Compound & Space group & Case & measured & Theory & Result \\
\hline
ordered Hg$_{0.75}$Zn$_{0.25}$Te & Amm2 & at 2 GPa & - & DFT (r2SCAN) & a-axis lattice constant 4.498 Å; b 9.014 Å; cell length c 12.72 Å; D$_{calc}$ 7.581 g/cc; nearest-neighbor distance averaged over all atoms 2.713 Å \\
TaReSi & P$\bar{6}$2m & - & - & DFT (r2SCAN) & a-axis lattice constant 6.827 Å; cell length c 3.287 Å; D$_{calc}$ 14.84 g/cc; nearest-neighbor distance averaged over all atoms 2.528 Å \\
BaSeI & C2/m & - & - & hybrid DFT (HSE06) & a-axis lattice constant 8.412 Å; b 6.277 Å; cell length c 9.155 Å; D$_{calc}$ 4.732 g/cc; nearest-neighbor distance averaged over all atoms 3.059 Å; mean nearest-neighbour distance of Se 2.375 Å \\
L12 VRh$_{3}$ & - & - & a = 3.795 Å (L1_2) & DFT (r2SCAN) & a-axis lattice constant 3.774 Å; D$_{calc}$ 11.11 g/cc; nearest-neighbor distance averaged over all atoms 2.668 Å \\
TiMnRhGe & F$\bar{4}$3m & - & - & hybrid DFT (HSE06) & a-axis lattice constant 5.928 Å; D$_{calc}$ 8.874 g/cc; nearest-neighbor distance averaged over all atoms 2.567 Å; shortest Ge–neighbor distance in the first coordination shell 2.567 Å; longest Ge–neighbour distance in the first coordination sphere 2.567 Å \\
Cu$_{2}$GeTe$_{3}$ & Imm2 & -2% biaxial strain in the (010) plane & Cu2GeTe3 (Imm2): a = 4.212 Å (X-ray powder diffraction, on the paper's own axes); unstrained Cu2GeTe3 (phase not stated): density = 5.92 g/cm³ & DFT (r2SCAN) & a-axis lattice constant 4.202 Å; b 12.84 Å; cell length c 5.813 Å; D$_{calc}$ 6.170 g/cc; nearest-neighbor distance averaged over all atoms 2.542 Å; shortest Cu–neighbor distance in the first coordination shell 2.525 Å \\
GaAl2P3 & Imm2 & at 4 GPa & - & DFT (r2SCAN) & a-axis lattice constant 3.815 Å; b 11.44 Å; cell length c 5.387 Å; D$_{calc}$ 3.059 g/cc; nearest-neighbor distance averaged over all atoms 2.334 Å; shortest P–neighbor distance in the first coordination shell 2.334 Å \\
AlSiCN & P3m1 & - & - & DFT (r2SCAN) & a-axis lattice constant 3.091 Å; cell length c 5.022 Å; D$_{calc}$ 3.241 g/cc; nearest-neighbor distance averaged over all atoms 1.846 Å; shortest C–neighbor distance in the first coordination shell 1.871 Å; longest C–neighbour distance in the first coordination sphere 2.003 Å \\
ZnCd2C3N6 & C2/m & - & - & DFT (r2SCAN) & a-axis lattice constant 5.966 Å; b 10.34 Å; cell length c 5.173 Å; D$_{calc}$ 4.622 g/cc; nearest-neighbor distance averaged over all atoms 1.497 Å; lattice angle β of the conventional cell 112.5 ° \\
CaC2N2S2 & C2/c & - & a = 9.617, b = 6.424, c = 7.872 Å (single crystal, single-crystal diffraction, on the paper's own axes) & hybrid DFT (HSE06) & a-axis lattice constant 9.941 Å; b 6.387 Å; cell length c 7.827 Å; D$_{calc}$ 2.088 g/cc; nearest-neighbor distance averaged over all atoms 1.497 Å; lattice angle β of the conventional cell 89.69 ° \\
AgTlI$_{2}$ & I4/mcm & at 1 GPa & AgTlI2 (tetragonal, I4/mcm) at ambient pressure: a = 8.34, c = 7.66 Å (powder) & hybrid DFT (HSE06) & a-axis lattice constant 8.331 Å; cell length c 7.706 Å; D$_{calc}$ 7.030 g/cc; nearest-neighbor distance averaged over all atoms 3.058 Å; shortest Tl–neighbor distance in the first coordination shell 3.612 Å; longest Tl–neighbour distance in the first coordination sphere 4.165 Å \\
Cs2Ac2SeS3 & Pm & +0.8% uniaxial strain along [100] & - & DFT (r2SCAN) & a-axis lattice constant 7.884 Å; b 4.506 Å; cell length c 8.587 Å; D$_{calc}$ 5.112 g/cc; nearest-neighbor distance averaged over all atoms 3.180 Å; shortest Ac–neighbor distance in the first coordination shell 3.015 Å \\
K$_{2}$ScInO$_{4}$ & P2/m & - & - & DFT (r2SCAN) & a-axis lattice constant 5.657 Å; b 3.256 Å; cell length c 6.411 Å; D$_{calc}$ 4.448 g/cc; nearest-neighbor distance averaged over all atoms 2.304 Å; lattice angle β of the conventional cell 107.3 ° \\
MoSi2-type Au2Al & I4/mmm & +1% biaxial strain in the (001) plane & - & DFT (r2SCAN) & a-axis lattice constant 3.378 Å; cell length c 8.688 Å; D$_{calc}$ 14.10 g/cc; nearest-neighbor distance averaged over all atoms 2.741 Å; shortest Al–neighbor distance in the first coordination shell 2.752 Å; longest Al–neighbour distance in the first coordination sphere 3.378 Å \\
CdTe & - & +1% biaxial strain in the (111) plane & unstrained CdTe (cubic, F-43m): density = 5.86 g/cm³; unstrained CdTe (β, cubic, F-43m): a = 6.48 Å & DFT (r2SCAN) & a-axis lattice constant 6.585 Å; D$_{calc}$ 5.585 g/cc; nearest-neighbor distance averaged over all atoms 2.844 Å; shortest Te–neighbor distance in the first coordination shell 2.844 Å; longest Te–neighbour distance in the first coordination sphere 2.854 Å; out-of-plane strain normal to (111) -0.814 % \\
ordered In$_{0.25}$Ga$_{0.75}$As$_{0.5}$Sb$_{0.5}$ & R3m & -3% biaxial strain in the (11-20) plane & - & DFT (r2SCAN) & a-axis lattice constant 4.176 Å; cell length c 40.63 Å; D$_{calc}$ 5.679 g/cc; nearest-neighbor distance averaged over all atoms 2.505 Å; shortest As–neighbor distance in the first coordination shell 2.413 Å; longest As–neighbour distance in the first coordination sphere 2.553 Å \\
VInSbF$_{6}$ & P3 & -1% biaxial strain in the (0001) plane & - & r²SCAN+rVV10 & a-axis lattice constant 5.784 Å; cell length c 5.024 Å; D$_{calc}$ 4.581 g/cc; nearest-neighbor distance averaged over all atoms 2.079 Å; shortest V–neighbor distance in the first coordination shell 2.032 Å; longest V–neighbour distance in the first coordination sphere 2.117 Å \\
Sc$_{3}$SiC & Pm$\bar{3}$m & - & - & DFT (r2SCAN) & a-axis lattice constant 4.418 Å; D$_{calc}$ 3.368 g/cc; nearest-neighbor distance averaged over all atoms 2.392 Å; average distance between Si and its 12 nearest neighbours 3.124 Å \\
K$_{2}$Na$_{2}$TiTe$_{4}$ & C222 & - & - & hybrid DFT (HSE06) & a-axis lattice constant 7.031 Å; b 14.72 Å; cell length c 7.299 Å; D$_{calc}$ 3.000 g/cc; nearest-neighbor distance averaged over all atoms 2.936 Å; shortest Na–neighbor distance in the first coordination shell 3.027 Å \\
rock-salt LaP & Fm$\bar{3}$m & - & a = 6.013 Å (NaCl type), density = 5.157 g/cm³ (X-ray) & DFT (r2SCAN) & a-axis lattice constant 6.066 Å; D$_{calc}$ 5.056 g/cc; nearest-neighbor distance averaged over all atoms 3.033 Å; average distance between La and its 6 nearest neighbours 3.033 Å \\
SiS & Cmc21 & +3% biaxial strain in the (010) plane & unstrained SiS (phase not stated): density = 1.853 g/cm³ (288 K) & rVV10 & a-axis lattice constant 3.457 Å; b 13.02 Å; cell length c 4.093 Å; D$_{calc}$ 2.168 g/cc; nearest-neighbor distance averaged over all atoms 2.201 Å; shortest S–neighbor distance in the first coordination shell 2.201 Å \\
Hf2AlB6 & P6/mmm & - & - & DFT (r2SCAN) & a-axis lattice constant 5.350 Å; cell length c 3.424 Å; D$_{calc}$ 8.781 g/cc; nearest-neighbor distance averaged over all atoms 2.001 Å \\
ordered Ga$_{0.6}$Al$_{0.4}$As$_{0.6}$P$_{0.4}$ & Cm & - & - & hybrid DFT (HSE06) & a-axis lattice constant 20.56 Å; b 3.957 Å; cell length c 5.596 Å; D$_{calc}$ 4.168 g/cc; nearest-neighbor distance averaged over all atoms 2.398 Å; lattice angle β of the conventional cell 105.8 ° \\
CuAl$_{3}$P$_{2}$Se$_{2}$ & P$\bar{4}$m2 & - & - & DFT (r2SCAN) & a-axis lattice constant 3.892 Å; cell length c 11.12 Å; D$_{calc}$ 3.591 g/cc; nearest-neighbor distance averaged over all atoms 2.384 Å; shortest P–neighbor distance in the first coordination shell 2.369 Å; longest P–neighbour distance in the first coordination sphere 2.377 Å \\